First-principles data

Task: estimate the r2SCANh result for triclinic Sr24TaW7O48 [P-1, No. 2].
Answer: calculated band gap 0.74 eV

Q: What does GW (G0W0 from r2SCAN) give for Ca3SiO [Pnma]?
A: The calculated band gap is 0.84 eV.
Experimentally, Ca3SiO (Pnma) has a band gap of 0.87 eV (powder, diffuse reflectance).

Task: estimate the GW (G0W0 from r2SCAN) result for orthorhombic BiTaO4 (start: r²SCAN).
Answer: calculated band gap 4.62 eV
When BiTaO4 (phase not stated) is measured, the band gap is 2.6 eV.

Task: estimate the DFT-HSE06 result for monoclinic In12IrV3O28 [Cm, No. 8].
Answer: calculated band gap 1.33 eV

Task: estimate the DFT-PBEsol result for tetragonal ThOs2Ge2 [I4/mmm, No. 139].
Answer: calculated band gap 0.00 eV

Task: estimate the DFT-HSE06 result for cubic Rb2LiGaF6 [Fm-3m, No. 225].
Answer: calculated band gap 8.85 eV

Q: What does DFT-HSE06 give for orthorhombic Ca2GeS4 [Pnma, No. 62]?
A: The calculated band gap is 3.72 eV.

Task: estimate the G0W0 with spin-orbit coupling result for monoclinic YSb3Te6 [P21/m, No. 11].
Answer: calculated band gap 0.62 eV

Q: What does DFT-HSE06 give for orthorhombic NdCrB4 [Pbam, No. 55] (remark: 4f levels left out)?
A: The calculated band gap is 0.00 eV.

Q: What does r2SCANh give for orthorhombic MgCd2S3 [Cmc21, No. 36]?
A: The calculated band gap is 3.01 eV.

Task: estimate the DFT-r2SCAN result for Si2BAs [I-42d].
Answer: calculated band gap 0.27 eV

Q: What does r2SCAN0 give for Ba7PdAl16O32 [P1]?
A: The calculated band gap is 4.00 eV.

Task: estimate the DFT-HSE06 result for RbCaSb [P4/nmm].
Answer: calculated band gap 2.15 eV

Task: estimate the DFT-r2SCAN result for V2SiO7 [Pa-3].
Answer: calculated band gap 2.80 eV

Task: estimate the an optimally tuned hybrid with spin-orbit coupling result for cubic ZrOSe [P213, No. 198].
Answer: calculated band gap 3.08 eV

Task: estimate the DFT-HSE06 result for tetragonal PrPO4 [I41/amd, No. 141] (remark: 4f levels left out).
Answer: calculated band gap 7.21 eV

Q: What does DFT-HSE06 give for tetragonal Ag2CdGeTe4 [I-4, No. 82]?
A: The calculated band gap is 0.82 eV.

Task: estimate the DFT-HSE06 result for pyrochlore Cd2Sb2O7.
Answer: calculated band gap 2.34 eV

Q: What does DFT-HSE06 give for triclinic Bi7CoSb24S48 [P1, No. 1]?
A: The calculated band gap is 1.45 eV.

Task: estimate the DFT-r2SCAN result for BaSn3O4 [R-3m].
Answer: calculated band gap 1.31 eV

Q: What does DFT-HSE06 give for tetragonal MgSb2O4 [P42/mbc, No. 135]?
A: The calculated band gap is 3.41 eV.

Q: What does DFT-r2SCAN give for cubic V4W3Al [Im-3m, No. 229]?
A: The calculated band gap is 0.00 eV.

Q: What does DFT-HSE06 give for KLaSiSe4 [P21]?
A: The calculated band gap is 3.10 eV.

Task: estimate the HSE06+D3 result for hexagonal CdS.
Answer: calculated band gap 2.28 eV
When it is measured, the band gap is 2.45 eV (wurtzite, direct).

Task: estimate the DFT-r2SCAN result for CoAlGe [P21/m].
Answer: calculated band gap 0.00 eV

Q: What does DFT-HSE06 give for tetragonal KNaSe [P4/nmm, No. 129]?
A: The calculated band gap is 3.08 eV.

Q: What does GW (G0W0 from r2SCAN) give for Ca2V2O7 [C2/m]?
A: The calculated band gap is 5.58 eV.
In the lab, Ca2V2O7 (P-1) shows a band gap of 2.67 eV (powder, UV-visible absorption edge).

Task: estimate the DFT-HSE06 result for rhombohedral AgCSO3F3 [R-3, No. 148].
Answer: calculated band gap 4.72 eV

Q: What does DFT-r2SCAN give for rhombohedral La2Ir3Al [R-3m, No. 166]?
A: The calculated band gap is 0.00 eV.

Q: What does DFT-r2SCAN give for orthorhombic ZrP2 [Pnma, No. 62]?
A: The calculated band gap is 0.00 eV.

Q: What does DFT-r2SCAN give for Zr2InC MAX phase [P63/mmc, No. 194]?
A: The calculated band gap is 0.00 eV.

Task: estimate the DFT-HSE06 result for In5As3Se3 [P31m].
Answer: calculated band gap 1.12 eV